Simulation summary

Task: estimate the HSE06 result for triclinic ScAsS3Se (P1) (in the GaAsS3Se lattice).
Answer: calculated smallest valence-to-conduction band gap at the same k-point 2.326 eV

Q: What does mBEEF give for rhombohedral SnHfO3 (R3m) ((0001) biaxial strain, ε = -4.5%)?
A: The calculated smallest valence-to-conduction band gap at the same k-point is 3.225 eV.

Q: What does PBEsol give for hexagonal diamond Si (P63/mmc) (+1.5% shear strain between [1-100] and [0001])?
A: The calculated smallest valence-to-conduction band gap at the same k-point is 0.956 eV.
Measurements on unstrained Si (diamond, Fd-3m) find a smallest direct gap of 3.3 eV (300 K).

Q: What does WC give for AgAlSe2 (P-4m2)?
A: The calculated smallest valence-to-conduction band gap at the same k-point is 0.614 eV.
Experiment gives AgAlSe2 (I-42d) a band gap of 2.55 eV.

Task: estimate the r2SCAN result for rhombohedral ordered Mg0.5Hg0.5S0.75Se0.25 (R3m).
Answer: calculated smallest valence-to-conduction band gap at the same k-point 0.640 eV

Q: What does B3LYP+SOC give for rhombohedral Mg2Cd5STe6 (R3m) ((0001) biaxial strain, ε = +1.2%)?
A: The calculated smallest valence-to-conduction band gap at the same k-point is 1.123 eV, the E_strain is 2.138 meV atom⁻¹ and the mean in-plane normal stress in the tension-positive convention is 0.806 GPa.

Task: estimate the rev-vdW-DF2 result for monoclinic AlBN2 (Pm) (P = 10 GPa).
Answer: calculated smallest valence-to-conduction band gap at the same k-point 3.120 eV

Q: What does HSE06+D3(BJ) give for 2H-tin disulfide (P-3m1) (+2.4% strain along [11-20], no Poisson relaxation)?
A: The calculated smallest valence-to-conduction band gap at the same k-point is 2.712 eV, the E_strain is 5.275 meV atom⁻¹ and the stress along the uniaxial loading direction (positive for tension) is 3.220 GPa.
As measured, unstrained SnS2 (CdI2 type (C6), P-3m1) has a smallest direct gap of 2.88 eV (direct transition, optical absorption).

Task: estimate the HISS result for cubic double perovskite lead indium niobate.
Answer: calculated smallest valence-to-conduction band gap at the same k-point 4.307 eV

Q: What does rMGGAC give for orthorhombic Sr3ZnO4 (Cmmm)?
A: The calculated smallest valence-to-conduction band gap at the same k-point is 2.671 eV.

Q: What does HSE06 give for orthorhombic BeCd2O3 (Imm2)?
A: The calculated smallest valence-to-conduction band gap at the same k-point is 1.949 eV.

Q: What does DD-RSH-CAM give for KBiS2 (R3m) (at 3 GPa)?
A: The calculated smallest valence-to-conduction band gap at the same k-point is 2.645 eV.
When KBiS2 (alloy, Fm-3m) at ambient pressure is measured, the band gap is 1.23 eV (diffuse reflectance).

Task: estimate the GFN1-xTB (tight binding) result for γ-copper(I) iodide (P = 2 GPa).
Answer: calculated smallest valence-to-conduction band gap at the same k-point 2.733 eV
In experiments on CuI (sphalerite, F-43m) at ambient pressure, the band gap is 2.95 eV (298 K, direct).

Q: What does HSE12 give for tetragonal BeZnPbSiAs4 (I-4)?
A: The calculated smallest valence-to-conduction band gap at the same k-point is 1.244 eV.

Q: What does MGGAC give for trigonal SrInSnH (P3m1)?
A: The calculated smallest valence-to-conduction band gap at the same k-point is 1.663 eV.

Task: estimate the DD-RSH-CAM result for cubic lanthanum hafnate (La2Hf2O7) (Fd-3m) (in the Lu2Hf2O7 lattice).
Answer: calculated smallest valence-to-conduction band gap at the same k-point 7.233 eV

Q: What does SCAN0 give for zinc-blende GaSb (F-43m) (+0.8% biaxial strain in the (111) plane)?
A: The calculated smallest valence-to-conduction band gap at the same k-point is 1.249 eV.
Experiment gives unstrained GaSb (sphalerite, F-43m) a band gap of 0.72 eV.

Q: What does HSE06 give for zinc-blende GaN (F-43m) (-2.4% biaxial strain in the (001) plane, other dimensions held)?
A: The calculated smallest valence-to-conduction band gap at the same k-point is 3.325 eV.
As measured, unstrained GaN (zincblende, F-43m) has a band gap of 3.28 eV (0 K).

Task: estimate the DD-RSH-CAM result for monoclinic ordered ZrTa0.5Nb0.5O4F (P2) ((001) biaxial strain, ε = +0.75%).
Answer: calculated smallest valence-to-conduction band gap at the same k-point 6.317 eV

Task: estimate the LDA result for orthorhombic germanium dioxide (GeO2) (C222_1).
Answer: calculated smallest valence-to-conduction band gap at the same k-point 3.433 eV
In experiments on GeO2 (rutile, P42/mnm), the band gap is 4.6 eV.

Q: What does RS-DDH give for tetragonal CsKSe (P4_2/mmc)?
A: The calculated smallest valence-to-conduction band gap at the same k-point is 3.465 eV.

Task: estimate the HSE06 result for cubic TiRuTe (F-43m).
Answer: calculated smallest valence-to-conduction band gap at the same k-point 1.954 eV

Q: What does HSE06 give for trigonal cesium antimony chloride (P-3m1)?
A: The calculated smallest valence-to-conduction band gap at the same k-point is 3.197 eV.
In experiments on Cs3Sb2Cl9 (orthorhombic beta phase, Pnma), the optical gap is 2.86 eV (UV-vis absorption).

Q: What does HSE06 give for chalcopyrite copper indium sulfide?
A: The calculated smallest valence-to-conduction band gap at the same k-point is 1.295 eV.
When CuInS2 (I-42d) is measured, the band gap is 1.5 eV (optical absorption and thermoreflectance).

Q: What does evGW0@r²SCAN give for rhombohedral strontium iodide (SrI2) (R-3m)?
A: The calculated smallest valence-to-conduction band gap at the same k-point is 6.119 eV.

Task: estimate the HSE06+D3(BJ) result for dehydroxylated pyrophyllite (Al2Si4O11) (P-1) (+2.25% biaxial strain in the (001) plane).
Answer: calculated smallest valence-to-conduction band gap at the same k-point 6.018 eV, E_strain 12.61 meV atom⁻¹ and mean in-plane normal stress in the tension-positive convention 7.294 GPa

Q: What does HSE06 give for cubic BAs (F-43m) (-1% biaxial strain in the (110) plane)?
A: The calculated smallest valence-to-conduction band gap at the same k-point is 4.035 eV, the E_strain is 3.341 meV atom⁻¹ and the mean in-plane normal stress in the tension-positive convention is -3.935 GPa.
Experiment gives unstrained BAs (F-43m) a smallest direct gap of 4.12 eV (298 K, ellipsometry).

Q: What does N12-SX give for CsNa2RhCl6 (R-3) (at 6 GPa)?
A: The calculated smallest valence-to-conduction band gap at the same k-point is 3.933 eV.

Q: What does BLYP give for orthorhombic BeCd4Se3Te2 (Imm2) (P = 2 GPa)?
A: The calculated smallest valence-to-conduction band gap at the same k-point is 0.617 eV.

Task: estimate the GW (G0W0 from r²SCAN) result for rhombohedral PtHgF6 (R-3).
Answer: calculated smallest valence-to-conduction band gap at the same k-point 4.390 eV

Task: estimate the r²SCAN+D3(BJ)-ATM result for monoclinic Rb2NaInI4 (P2/m) ((100) biaxial strain, ε = -0.75%).
Answer: calculated smallest valence-to-conduction band gap at the same k-point 3.242 eV

Q: What does PBE0 give for trigonal Hf3S5Te (P31m)?
A: The calculated smallest valence-to-conduction band gap at the same k-point is 2.660 eV.